Simulation summary

At the GGA-PBE level, YAlN2 [R-3m] (remark: without LO-TO splitting) shows a top zone-centre optical mode of 609 cm^-1.
At the GFN1-xTB (tight binding) level, Sn3Ge5 [P-43m] shows a mean atomic volume of 27 Å³/atom.
At the GGA-PBEsol level, tetragonal RbMg2AsSe [No. 119] (under biaxial strain of -0.5% in the (001) plane) shows a strain energy Es of 0.373 meV/atom and a mean in-plane normal stress in the tension-positive convention of -0.356 GPa.
According to GGA-PBE, an ultrathin sheet of GeSb2SeTe3 (uniaxial strain of +1% parallel to the shortest primitive vector) (remark: doubtful) has a VBM depth below vacuum of 5.8 eV.
According to r²SCAN, MgZnGeSb2 [P-6m2] has a computed bandgap of 0.0 eV.
At the r²SCAN level, PbCoBO4 [Pnma] shows a net magnetic moment μ of 0.0 μB/atom.
At the GGA-PBE level, hexagonal TaInS2 [No. 194] (remark: without LO-TO splitting) shows a top zone-centre optical mode of 383 cm^-1.
At the GGA-PBE level, L12 Pd3Sn [Pm-3m] (+0.5% uniaxial strain along [111]) (remark: without LO-TO splitting) shows a top zone-centre optical mode of 186 cm^-1.
According to optB88-vdW, rhombohedral LiCuH2 [No. 166] (starting from the C2/m structure) (remark: doubtful: it includes the strain energy of another functional's geometry) has an E_f of -0.2 eV/atom.
According to GGA-PBEsol, HgTiO3 [R-3c] (-1% uniaxial strain along [1-100]) has a me* of 0.42 m0.
According to r²SCAN, tetragonal NbFeN2 [No. 115] (remark: doubtful) has a density of states within about 0.2 eV of the Fermi energy of 0.801 states/eV per atom and an average vF of 2.693 10⁵ m/s.
At the r²SCAN level, fluorite-type CoSi2 shows an electronic DOS g(EF) of 0.324 states/eV per atom and an average vF of 7.894 10⁵ m/s.
At the r²SCAN level, tetragonal GaAl2PAs2 [No. 119] (under biaxial strain of +1% in the (001) plane) shows a wavenumber of the lowest-lying optical phonon at the Brillouin zone centre (negative if imaginary) of 100.5 cm^-1.
At the revTPSS level, C54 TiGe2 (under biaxial strain of -2.25% in the (001) plane) shows a density of states within about 0.2 eV of the Fermi energy of 0.370 states/eV per atom.
According to LDA, trigonal CdZn2Te3 [No. 156] (+2% [1-100] uniaxial strain) has a me* of 0.07 m0.
According to PET-OMat-S (machine-learned potential), SnSi2CGe2 [P3m1] has an incompressibility of 75 GPa.
At the GGA-PBEsol level, BaScIr6Si4 [P6/mmm] (remark: doubtful) shows a density of states within about 0.4 eV of the Fermi energy of 0.337 states/eV per atom.
According to GGA-PBE, Mg3ZnO4 [P3m1] (+3% biaxial strain in the (11-20) plane, other dimensions held) has a me* of 0.28 m0.
As measured, unstrained TiN (Fm-3m) has a volume of 9.49 Å³/atom (diffraction). At the GFN1-xTB (tight binding) level, delta-TiN (+1.5% [111] uniaxial strain) shows a mean atomic volume of 9 Å³/atom.
When unstrained ZnTe (zincblende, F-43m) is measured, the density is 5.636 g/cm³. According to GGA-PBEsol, hexagonal ZnTe [No. 186] (-0.75% [11-20] uniaxial strain) has an a-axis length of 4.279 angstrom, a unit-cell edge length c of 28.03 angstrom, a volumetric mass density of 5.797 g/cc, an avg. NN distance rNN of 2.616 angstrom, a shortest bond length from Te to its first coordination sphere of 2.616 angstrom and a longest center-to-vertex distance in the Te coordination polyhedron of 2.629 angstrom.
According to PBE+D3(BJ), tetradymite-type Sb2SeTe2 has an E_f of -0.2 eV/atom.
At the r²SCAN level, LiTlIn2C2 [P-6m2] shows a mean atomic volume of 18 Å³/atom.
According to revPBE, an ultrathin sheet of BiCl3 (+1.6% in-plane uniaxial strain perpendicular to the shortest lattice vector) has a computed Eg^dir of 3.457 eV.
At the PBE+D3 level, corundum-type In2O3 (under biaxial strain of -2.4% in the (0001) plane) (remark: doubtful) shows a directionally averaged hole effective mass (harmonic mean) of 1.320 m0.